PBE+D3(BJ) predicts that PtMoSe$_{3}$Te [P3m1, trigonal] has a density of states within about 0.2 eV of the Fermi energy of 0.556 states/eV per atom.
DFT-PBE predicts that MnZnTe2 [Cm] (+1.5% biaxial strain in the (010) plane) has a calculated band-gap energy of 0.88 eV. When unstrained MnZnTe2 (alloy, F-43m) is measured, the optical gap is 2.0 eV (UV-vis-NIR absorption edge).
DFT-PBEsol gives Ag5InSnSb [Pmm2] (+3% biaxial strain in the (001) plane, other dimensions held) a density of states within about 0.2 eV of the Fermi energy of 0.314 states/eV per atom and an average in-plane normal stress (+ tensile, − compressive) of 4.729 GPa.
GFN1-xTB (tight binding) predicts that PbSi$_{3}$C$_{4}$ [P3m1, trigonal] has a volume of 12.6 Å³ per atom.
DFT-r2SCAN predicts that ordered Sn$_{2}$Ge$_{0.5}$Si$_{0.5}$O$_{4}$ [P3m1, trigonal] has a directional harmonic mean hole mass ⟨1/m$_{h}$*⟩⁻¹ of 0.941 m0.
SevenNet-0+D3(BJ) (machine-learned potential) predicts that ordered CuGa$_{0.5}$In$_{0.5}$O$_{2}$ [P-3m1, trigonal] has a lowest zone-center optical phonon frequency (negative if imaginary) of 29.65 cm⁻¹.
RPBE gives MgSiN2 [P3m1] (+1.5% biaxial strain in the (0001) plane) (remark: without LO-TO splitting) a highest-frequency Γ mode without LO–TO splitting of 1000 cm⁻¹. Experimentally, unstrained MgSiN2 (wurtzite-derived orthorhombic, Pna21) has a highest zone-centre phonon of 1026 cm⁻¹ (powder, Raman).
DFT-PBEsol predicts that Sn2Si6C7Ge [P3m1] (-1% biaxial strain in the (0001) plane) has a lattice constant a of 3.224 angstrom, a unit-cell edge length c of 22.77 angstrom, a density ρ of 4.556 g/cm^3, a mean nearest-neighbour distance of 1.943 angstrom, a minimum first-shell distance around Si of 1.846 angstrom and a d$_{max}$ from Si to its first coordination shell of 1.960 angstrom.
DFT-PBEsol predicts that Sc3GaO6 [R3] (at 10 GPa) has a conduction-band effective mass of 0.82 m0.
DFT-PBE predicts that hexagonal close-packed Ti has an elastic-constant Debye temperature T$_{D}$ of 360.7 K. In experiments on it, the Debye temperature is 420 K (low-temperature value).
DFT-PBEsol gives TaVC$_{2}$ [R-3m, rhombohedral] a density of states within about 0.2 eV of the Fermi energy of 0.398 states/eV per atom, a mean Fermi velocity ⟨v$_{F}$⟩ of 5.013 10⁵ m/s, an intraband plasma frequency ω$_{p}$ (isotropic average) of 5.363 eV, a free-carrier plasma energy in the ab plane of 5.561 eV, a ħω_p,c of 4.942 eV and a bulk resistivity × MFP, directional mean of 9.373 10⁻¹⁶ Ω m².
MACE-MPA-0 (machine-learned potential) gives Li2NbOsS6 [R-3] an isotropic shear modulus μ (Hill approximation) of 25.25 GPa, a polycrystalline Young's modulus (Hill) of 66.38 GPa, a C$_{11}$ of 89.20 GPa, a C$_{12}$ of 33.04 GPa, a C$_{13}$ of 49.59 GPa and a C$_{33}$ of 100.9 GPa.
MACE-MPA-0 (machine-learned potential) gives Cd$_{3}$Pb$_{5}$O$_{8}$ [Imm2, orthorhombic] (remark: doubtful: it includes the strain energy of another functional's geometry) an E$_{form}$ of -1.08 eV atom⁻¹.
DFT-PBEsol gives TiNiSi [F-43m, cubic] an isotropic shear modulus μ (Hill approximation) of 100.6 GPa, a polycrystalline Young's modulus (Hill) of 251.6 GPa, a C$_{11}$ of 286.5 GPa, a C$_{12}$ of 109.0 GPa and a C$_{44}$ of 109.4 GPa.
MACE-MPA-0 (machine-learned potential) gives Sc$_{2}$NbVAl$_{4}$Sb$_{4}$ [C222, orthorhombic] ((010) biaxial strain, ε = +1.6%) an E(ε) − E(0) of 4.999 meV atom⁻¹ and an average in-plane normal stress (+ tensile, − compressive) of 2.426 GPa.
PBE+U predicts that V3Ag2GaO8 [C2/m] has a largest local magnetic moment (spin contribution) of 1.910 μB.